| Crystal | Symmetry | Case | Theory | Result | observed |
|---|---|---|---|---|---|
| GaAl5N6 | R3 | neutral N vacancy (site 4 of 4), 48-atom cell | HSE06@PBE | theoretical widest gap near the Fermi level 2.893 eV; theoretical gap between filled and empty levels 0.826 eV; net spin moment of the cell 1 μB; largest spin moment on one atom 0.149 μB | - |
| WSSe | - | neutral S vacancy in a sheet, 36-atom cell | HSE06@PBE | theoretical widest gap near the Fermi level 1.762 eV; theoretical gap between filled and empty levels 1.762 eV | - |
| ordered In₀.₅Ga₀.₅P | P3m1 | - | PBE0 | theoretical widest gap near the Fermi level 2.107 eV; theoretical gap between filled and empty levels 2.107 eV | In0.5Ga0.5P (alloy, F-43m): band gap = 1.9 eV (295 K) |
| indium sulfide | Cc | - | HSE06@PBE | theoretical widest gap near the Fermi level 2.518 eV; theoretical gap between filled and empty levels 2.518 eV | In2S3 (β, I41/amd): band gap = 2.1 eV (indirect) |
| SnGeSi₂O₈ | Cmmm | neutral Ge-on-Si antisite, 24-atom cell | HSE06@PBE | theoretical widest gap near the Fermi level 3.941 eV; theoretical gap between filled and empty levels 3.941 eV | - |
| In₂Ga₃AsN₄ | P1 | - | LDA | theoretical widest gap near the Fermi level 0.204 eV; theoretical gap between filled and empty levels 0.204 eV | - |
| rock-salt AgCl | Fm-3m | - | LDA | theoretical widest gap near the Fermi level 0.617 eV; theoretical gap between filled and empty levels 0.617 eV | band gap = 3.0 eV |
| WSeTe | P6₃mc | As dopant on a Se site, 1 in 8 | PBE+D3(BJ) | theoretical widest gap near the Fermi level 0.331 eV; theoretical gap between filled and empty levels 0.000 eV | - |
| ordered Cd₀.₂₅Zn₀.₇₅O | P3m1 | - | HSE06@PBE | theoretical widest gap near the Fermi level 1.799 eV; theoretical gap between filled and empty levels 1.799 eV | Cd0.25Zn0.75O (alloy, P63mc): band gap = 2.46 eV (film, near-band-edge luminescence) |
| YScInN3 | Imm2 | - | r²SCAN+rVV10 | theoretical widest gap near the Fermi level 1.611 eV; theoretical gap between filled and empty levels 1.611 eV | - |
| SnSc₂Te₄ | R3̄m | - | rev-vdW-DF2 | theoretical widest gap near the Fermi level 0.316 eV; theoretical gap between filled and empty levels 0.316 eV | - |
| ordered Mg₀.₅Zn₀.₅O | P3m1 | - | B3LYP+D4 | theoretical widest gap near the Fermi level 3.923 eV; theoretical gap between filled and empty levels 3.923 eV | Mg0.5Zn0.5O (alloy, P63mc): band gap = 4.5 eV (film) |
| ordered InSe₀.₅S₀.₅ | P6̄m2 | Si dopant on an In site (next to 1 In and 3 Se), under +0.8% of biaxial strain in the (0001) plane, 6.25% Si | HSE06 | theoretical widest gap near the Fermi level 0.918 eV; theoretical gap between filled and empty levels 0.000 eV | - |
| rhombohedral Sb2Te3 | R-3m | Mg substituting for Sb, 12.5% Mg | r²SCAN+D4 | theoretical widest gap near the Fermi level 0.623 eV; theoretical gap between filled and empty levels 0.000 eV | undoped Sb2Te3 (rhombohedral, R-3m): band gap = 0.3 eV |
| Mg₂ZnO₃ | P3̄m1 | Cd dopant on a Zn site, 1 in 6 | r2SCAN | theoretical widest gap near the Fermi level 2.519 eV; theoretical gap between filled and empty levels 2.519 eV | - |
| GaAl₅As₆ | Cm | - | PBE0@PBE | theoretical widest gap near the Fermi level 2.924 eV; theoretical gap between filled and empty levels 2.924 eV | - |
| ordered Ga₀.₇₅Al₀.₂₅P | P3m1 | neutral Al-on-Ga antisite (site 3 of 3), 32-atom cell | HSE06@PBE | theoretical widest gap near the Fermi level 2.220 eV; theoretical gap between filled and empty levels 2.220 eV | - |
| ordered In₀.₅Al₁.₅O₃ | R3 | N dopant on an O site (3-fold site), 16.7% N | revPBE | theoretical widest gap near the Fermi level 1.769 eV; theoretical gap between filled and empty levels 0.677 eV | - |
| Ga₅AlN₆ | P3m1 | P dopant on a N site (site 1 of 6), 1 in 24 | HSE06@PBE | theoretical widest gap near the Fermi level 2.435 eV; theoretical gap between filled and empty levels 2.435 eV | - |
| In₂GaAlO₆ | P6̄m2 | neutral Ga-on-In antisite, 30-atom cell | HSE06@PBE | theoretical widest gap near the Fermi level 3.395 eV; theoretical gap between filled and empty levels 3.395 eV | - |
| tungsten ditelluride | - | Ta dopant on a W site in a sheet, 8.33% Ta | optB86b-vdW | theoretical widest gap near the Fermi level 1.150 eV; theoretical gap between filled and empty levels 0.000 eV | - |
| ordered Ba₀.₂₅Sr₀.₇₅F₂ | Pm3̄m | - | rSCAN | theoretical widest gap near the Fermi level 7.246 eV; theoretical gap between filled and empty levels 7.246 eV | - |
| 15R-zinc sulfide | R3m | - | r²SCAN+D3(BJ) | theoretical widest gap near the Fermi level 2.816 eV; theoretical gap between filled and empty levels 2.816 eV | ZnS (sphalerite, F-43m): band gap = 3.6 eV (at Γ) |
| Mo4S3Se5 | P3m1 | - | LDA | theoretical widest gap near the Fermi level 0.582 eV; theoretical gap between filled and empty levels 0.582 eV | - |